SnSi3C2Ge2 (Pm), [001]–[010] shear strain: +1.5%; DFT-PBE; density of states within about 0.2 eV of the Fermi level: 0.258 states/eV per atom; energy relative to the unstrained cell: 0.424 meV/atom; shear stress: 0.581 GPa
Ta3As5 (P4/mmm); DFT-PBEsol; density of states within about 0.2 eV of the Fermi level: 0.689 states/eV per atom
Mg2HgZnO4 (P4/mmm); DFT-PBEsol; density of states within about 0.2 eV of the Fermi level: 0.102 states/eV per atom
rock-salt TiN (Fm-3m); revPBE; density of states within about 0.2 eV of the Fermi level: 0.434 states/eV per atom; mean Fermi velocity: 6.925 10⁵ m/s; shear modulus (Hill average): 180.7 GPa; Young's modulus (Hill average): 441.6 GPa; elastic constant C11: 548.6 GPa; elastic constant C12: 122.6 GPa [expt.: shear modulus 210 GPa (polycrystal, 298 K), Young's modulus 340 GPa, C11 631 GPa (cubic), C12 165 GPa (cubic)]
Sb2PI (R-3m), at a pressure of 4.5 GPa; DFT-PBE; density of states within about 0.2 eV of the Fermi level: 0.535 states/eV per atom; mean Fermi velocity: 8.165 10⁵ m/s
AgHgIn6 (P-6m2), -1.5% (0001) biaxial strain; DFT-PBEsol; density of states within about 0.2 eV of the Fermi level: 0.418 states/eV per atom; energy relative to the unstrained cell: 2.929 meV/atom; mean in-plane stress, positive in tension: -1.144 GPa
Nb2NPO (P2/m), in the unit cell of V2NPO; DFT-r2SCAN; density of states within about 0.2 eV of the Fermi level: 0.425 states/eV per atom
PdAg2ZnAl4 (Amm2), +1.6% biaxial strain in the (010) plane, other dimensions held; DFT-PBEsol; density of states within about 0.2 eV of the Fermi level: 0.258 states/eV per atom; mean in-plane stress, positive in tension: 3.836 GPa
YScTi2O6 (P-3m1), in the unit cell of YScAl2O6; DFT-PBE; density of states within about 0.2 eV of the Fermi level: 0.451 states/eV per atom; spin polarisation near the Fermi level: 44.49 %; largest spin moment on one atom: 0.231 μB
InGaNAs (P3m1), +1% biaxial strain in the (11-20) plane; rSCAN; density of states within about 0.2 eV of the Fermi level: 0.083 states/eV per atom
HgGaSSe, sheet, +1% biaxial strain in its plane; DFT-PBEsol; density of states within about 0.2 eV of the Fermi level: 0.403 states/eV per atom
LaMn2Ge2 (I4/mmm), -4.5% (001) biaxial strain; DFT-PBEsol; density of states within about 0.2 eV of the Fermi level: 0.640 states/eV per atom; spin polarisation near the Fermi level: -10.19 %; largest spin moment on one atom: 2.133 μB [expt.: unstrained LaMn2Ge2 (I4/mmm): ordered moment 3 μB (for Mn, 2 K, neutron diffraction)]
NdLa (R-3m), -1.5% (0001) biaxial strain; DFT-PBE; density of states within about 0.2 eV of the Fermi level: 2.635 states/eV per atom; mean Fermi velocity: 2.115 10⁵ m/s; spin polarisation near the Fermi level: 50.49 %; largest spin moment on one atom: 3.293 μB; energy relative to the unstrained cell: 2.855 meV/atom; mean in-plane stress, positive in tension: -0.843 GPa
TaCrP8 (C2), +2% (001) biaxial strain; DFT-r2SCAN; density of states within about 0.2 eV of the Fermi level: 0.247 states/eV per atom
TiGePTe2, nanosheet, biaxial strain ε∥ = -2%; PBEsol+SOC; density of states within about 0.2 eV of the Fermi level: 0.500 states/eV per atom
In2PSb (R3m), at a pressure of 4 GPa; optB88-vdW (remark: doubtful); density of states within about 0.2 eV of the Fermi level: 0.053 states/eV per atom
PtTe2 (P-3m1), in the unit cell of VTe2; DFT (LDA); density of states within about 0.2 eV of the Fermi level: 0.675 states/eV per atom
TiCu (P-6m2); SCAN; density of states within about 0.2 eV of the Fermi level: 1.023 states/eV per atom; mean Fermi velocity: 3.096 10⁵ m/s
β′-AgZn; DFT-PBEsol; density of states within about 0.2 eV of the Fermi level: 0.240 states/eV per atom; shear modulus (Hill average): 28.79 GPa; Young's modulus (Hill average): 79.92 GPa; elastic constant C11: 127.2 GPa; elastic constant C12: 114.4 GPa; elastic constant C44: 68.29 GPa [expt.: C11 101.9 GPa (ultrasonic pulse-echo data of Matsuo 1980), C44 54.8 GPa (ultrasonic pulse-echo data of Matsuo 1980)]
CdAuAlSe4 (R3m); DFT-PBEsol; density of states within about 0.2 eV of the Fermi level: 0.361 states/eV per atom
PbSnNSb (P3m1), in the unit cell of PbZrNSb; DFT-PBE; density of states within about 0.2 eV of the Fermi level: 0.338 states/eV per atom; mean Fermi velocity: 9.449 10⁵ m/s
Ni3SnBi (P-6m2); AM05; density of states within about 0.2 eV of the Fermi level: 0.617 states/eV per atom
BiSbS3 (Immm); MS2; density of states within about 0.2 eV of the Fermi level: 0.293 states/eV per atom
HfMoSe4, nanosheet; DFT-PBE; density of states within about 0.2 eV of the Fermi level: 0.530 states/eV per atom